Simulation summary

Task: estimate the HSE06 result for a two-dimensional structure of GeSSe.
Answer: calculated energy gap 0.65 eV

Task: estimate the GGA-PBE result for the (100) surface of LiC (lithium carbide) in #71 (t_film = 5.4 Å).
Answer: calculated energy gap 3.36 eV

Q: What does LDA give for the (010) surface of ScInN2 in Pmmn (6.8 Å film)?
A: The calculated energy gap is 1.40 eV.

Task: estimate the HSE06@PBE result for a (10-10)-oriented w-AlN surface (t_film = 8.1 Å).
Answer: calculated energy gap 3.73 eV
As measured, bulk AlN (2H, P63mc) has a band gap of 6.2 eV (300 K).

Task: estimate the r2SCAN+D4 result for a two-dimensional structure of BiTeI in #186 (1 monolayer).
Answer: calculated energy gap 1.86 eV
In experiments on bulk BiTeI (trigonal polar layered, P3m1), the band gap is 0.36 eV (optical spectroscopy).

Task: estimate the revPBE+D3(BJ) result for a (001)-oriented rock-salt CsBr surface (t_film = 7.2 Å).
Answer: calculated energy gap 4.42 eV
As measured, bulk CsBr (Pm-3m) has a band gap of 7.3 eV.

Q: What does r²SCAN give for the (11-20) surface of ScGa3C3 (scandium gallium carbide) in #187 (t_film = 8.6 Å)?
A: The calculated energy gap is 0.56 eV.

Q: What does LDA give for the (11-20) surface of TlVC2 (thallium vanadium carbide) in #160 (t_film = 5.2 Å) (remark: doubtful: the gap is so narrow that the bands may be crossed or inverted)?
A: The calculated energy gap is 0.05 eV.

Q: What does HSE06+D3(BJ) give for a (10-11)-oriented trigonal Te surface (t_film = 8.5 Å)?
A: The calculated energy gap is 0.00 eV.
Experimentally, bulk Te (hexagonal, P3121) has a band gap of 0.33 eV.

Q: What does GGA-PBEsol give for the (001) surface of RuCoSi2 (ruthenium cobalt silicide) in #4 (t_film = 13.7 Å)?
A: The calculated energy gap is 0.00 eV.

Q: What does GGA-PBEsol give for the (111) surface of Ba2Si (barium silicide) in #225 (t_film = 9.3 Å)?
A: The calculated energy gap is 0.19 eV.

Q: What does GGA-PBE give for a (010)-oriented W3Ge2Si4 surface in #12 (t_film = 9.1 Å)?
A: The calculated energy gap is 0.00 eV.

Q: What does HSE06 give for BeCdHgSe3 in P3m1?
A: The calculated energy gap is 1.16 eV.

Q: What does B3LYP give for stibioclaudetite (SbAsO3) in #14?
A: The calculated energy gap is 4.80 eV.

Task: estimate the r²SCAN result for a (11-20)-oriented ordered Cd0.5Hg0.5S surface in #156 (t_film = 8.4 Å).
Answer: calculated energy gap 1.64 eV

Task: estimate the HSE06@PBE result for the (11-20) surface of In2PAs in P3m1 (8.4 Å film).
Answer: calculated energy gap 1.89 eV

Task: estimate the revPBE result for a two-dimensional structure of ordered Sn0.75Ge0.25Se.
Answer: calculated energy gap 1.37 eV

Task: estimate the PBE+D3(BJ) result for a sheet of InGaSe2 in Pmn21 (1 layer).
Answer: calculated energy gap 1.72 eV

Task: estimate the HSE06 result for a (101) slab of LiMgN (lithium magnesium nitride) (approximately 12 Å thick, with Cu on the outermost Li sites).
Answer: calculated energy gap 2.26 eV

Task: estimate the HSEsol result for a sheet of Pb4S3O.
Answer: calculated energy gap 1.52 eV

Q: What does LDA give for ilmenite-type LiNbO3 in R-3?
A: The calculated energy gap is 3.92 eV.
As measured, LiNbO3 (R3c) has an optical gap of 3.83 eV (optical absorption).

Task: estimate the HSE06 result for scheelite-type PbWO4.
Answer: calculated energy gap 4.15 eV
As measured, it has an optical gap of 4.3 eV (exciton peak from polarized reflectivity).

Task: estimate the LDA result for a (001) slab of Fe (approximately 10 Å thick, with Ru on the outermost Fe sites).
Answer: calculated energy gap 0.00 eV

Task: estimate the HSE06 result for a (110)-oriented TiSiO4 surface in #44 (t_film = 14.6 Å).
Answer: calculated energy gap 1.96 eV

Q: What does RPBE give for a (110)-oriented rock-salt LiI surface (t_film = 10.5 Å)?
A: The calculated energy gap is 3.64 eV.
When bulk LiI (Fm-3m) is measured, the band gap is 5.9 eV.

Task: estimate the r2SCAN+D3(BJ) result for a two-dimensional structure of ordered W0.5Mo0.5O2 in #8 (number of layers: 3).
Answer: calculated energy gap 0.98 eV

Q: What does r²SCAN give for ordered Sn0.5Ge0.5S in #11?
A: The calculated energy gap is 0.89 eV.

Q: What does r²SCAN give for Mg4SnSi3N8 in R3m?
A: The calculated energy gap is 1.42 eV.

Task: estimate the HSE06 result for the (11-20) surface of Mg2AsCl in R3m (6.5 Å film).
Answer: calculated energy gap 1.32 eV

Q: What does RPBE+D3 give for a (11-20)-oriented ordered Mg0.5Zn0.5S0.5Se0.5 surface in #156 (t_film = 10.1 Å)?
A: The calculated energy gap is 2.57 eV.

Task: estimate the GGA-PBE result for a (001) slab of MgCuAl2 intermetallic (approximately 7 Å thick, with Zn on the outermost Al sites).
Answer: calculated energy gap 0.00 eV

Q: What does GW (G0W0@PBE) give for ordered Sn0.5Ge0.5Te in #6?
A: The calculated energy gap is 0.23 eV.